DFT results

NaGeSb (P63mc) was studied in r2SCAN+SOC, where its volume per atom equals 27.9 Å³ per atom.
Li3SbS4 (lithium thioantimonate) (I-42m, #121) was studied in r²SCAN, where its minimum optical phonon frequency ω_min at the Γ point (imaginary modes negative) equals 107.6 1/cm, its one-third of the trace of the high-frequency dielectric tensor equals 4.207 and its orientationally averaged refractive index in the long-wavelength limit equals 2.051.
Al5N2P3 (R3m, #160) was studied in PET-OMAD-S (machine-learned potential), where its minimum optical phonon frequency ω_min at the Γ point (imaginary modes negative) equals 68.17 1/cm.
Within r²SCAN, Ti2Nb3 (R-3m) is found to have a ρλ figure of merit for c-axis transport of 9.591 10⁻¹⁶ Ω m².
NbNiCd (F-43m) was studied in MACE-MPA-0 (machine-learned potential), where its minimum optical phonon frequency ω_min at the Γ point (imaginary modes negative) equals 183.3 1/cm.
Within r²SCAN, Sc4BiSb3 (Cmmm, #65) is found to have a mass per unit volume of 6.054 g/cc, an avg. NN distance rNN of 2.944 Å, a cell length a of 8.366 Å, a length of lattice vector b of 11.83 Å, a unit-cell edge length c of 4.180 Å and a mean distance between the bismuth site and the 6 closest atoms of 2.983 Å.
Gadox (gadolinium oxysulfide) was studied in HISS, where its max. atomic spin moment ms equals 6.871 Bohr magnetons. In experiments on it, the ordered moment is 6.78 μB (powder, for Gd, 1.8 K, magnetisation plateau above 12 T).
ordered Si1.5Ge1.5N4 (R-3m, #166) was studied in PBEsol, where its mh* (harmonic average over directions) equals 0.824 m₀, its arithmetic mean of the Voigt and Reuss shear moduli equals 204.5 GPa, its Young's modulus (Voigt–Reuss–Hill average) equals 488.9 GPa, its C11 equals 583.5 GPa and its C12 equals 129.7 GPa.
In2Al5As4Bi3 (R3m) was studied in HSE06, where its volume per atom equals 28.2 Å³ per atom.
Within HISS, ordered In0.25Ga0.5Al0.25As (R3m, #160) (same cell size and shape as InGa2AlP4) is found to have a computed VBM–CBM gap of 1.80 eV.
Within PBEsol, Ba2Sb (Fm-3m) is found to have a minimum optical phonon frequency ω_min at the Γ point (imaginary modes negative) of 77.06 1/cm and an electron MFP at 300 K of 4.824 nm.
Within MACE-MPA-0 (machine-learned potential), Sr2AuSi (Amm2, #38) is found to have a bulk modulus of 39 GPa.
SnBi2Se2Te2 (R3m, #160) (-0.8% (0001) biaxial strain) was studied in optB86b-vdW, where its energy difference ΔE with respect to the unstrained lattice equals 0.879 meV per atom and its average in-plane stress (tensile positive) equals -0.541 GPa.
Rb2Te5 (C2/m, #12) was studied in r²SCAN, where its mean distance between the rubidium site and the 10 closest atoms equals 3.912 Å.
Within PET-OMAD-S (machine-learned potential), Ba2PCl (R-3m) (remark: without LO-TO splitting) is found to have a maximum zone-center phonon frequency (no LO-TO splitting) of 218 1/cm.
Within PBEsol, AgMn2TlTe4 (I-42m, #121) is found to have a bulk modulus of 41 GPa.
Within r2SCAN+D3(BJ), HfSSe (P3m1, #156) (-2% (0001) biaxial strain) is found to have a strain component in the direction normal to (0001) of 0.829 %.
Within HSE03+SOC, Hf2GeN (P6_3/mmc, #194) is found to have a density of states N(E) averaged over approximately EF ± 0.2 eV of 0.315 states/eV per atom.
CsVI6 (C2/m, #12) was studied in PBEsol, where its mass per unit volume equals 4.828 g/cc, its avg. NN distance rNN equals 2.827 Å, its cell length a equals 11.67 Å, its length of lattice vector b equals 7.125 Å, its unit-cell edge length c equals 9.671 Å and its β angle of the conventional unit cell equals 126.0 °.
Within PBEsol, Hf3VSi2 (Cmmm) is found to have a volume per atom of 16.8 Å³ per atom.
Within PBEsol, TiVC (Pmn2_1, #31) is found to have a minimum optical phonon frequency ω_min at the Γ point (imaginary modes negative) of 51.33 1/cm, an e-ph coupling constant of 0.321 and an electron MFP at 300 K of 4.971 nm.
ZnAl2S4 (zinc thioaluminate) (R-3m, #166) was studied in evGW0@r2SCAN, where its computed VBM–CBM gap equals 2.93 eV. In the lab, ZnAl2S4 (Fd-3m) shows a band gap of 3.5 eV (single crystal, 300 K, optical absorption edge).
Within PBEsol, Y2Co2In (Immm, #71) is found to have an E_f of -0.33 eV/atom.
Within PET-OMAD-S (machine-learned potential), ordered AlP0.6Sb0.4 (I-4m2, #119) is found to have an E_f of -0.33 eV/atom.